Calculated properties

Formula  Space group  System  measured  Theory  Remark  Result
PdAgCuBi  P3m1  -  -  PET-OMAD-S (machine-learned potential)  -  bulk elastic modulus 93 GPa
LiSbTe₂  P-3m1  uniaxial strain ε = -3% along [0001]  -  PBEsol  without LO-TO splitting  highest optical phonon frequency at Γ 261 cm^-1
Li₂CdSiO₄  C222₁  -  -  PBEsol  -  me* 0.47 m_0
HfZrNb₂N₄  Pmm2  under biaxial strain of -1% in the (001) plane  -  PET-OMat-S (machine-learned potential)  -  E_strained − E_unstrained 4.043 meV per atom; average in-plane normal stress (+ tensile, − compressive) -5.760 GPa
InGe₂SbS₅  -  freestanding sheet  -  RPBE  doubtful  electron affinity χ 5.08 eV
PtS  P42/mmc  +5.4% shear strain between [110] and [001]  -  PET-OMAD-S (machine-learned potential)  without LO-TO splitting  highest optical phonon frequency at Γ 459 cm^-1
Pd₃Ni₃GeSi₂  P-6  under biaxial strain of -3% in the (0001) plane  -  PBEsol  -  unit-cell parameter a 5.965 angstrom; c 3.623 angstrom; volumetric mass density 9.284 g/cc; mean nearest-neighbour distance 2.331 angstrom; distance from nickel to the closest atom in its first coordination shell 2.280 angstrom; maximum first-shell bond length around nickel 2.333 angstrom
fluorite HfO₂  -  -  volume = 11.15 Å³/atom (diffraction)  LDA  -  volume per atom 10.4 Å^3/atom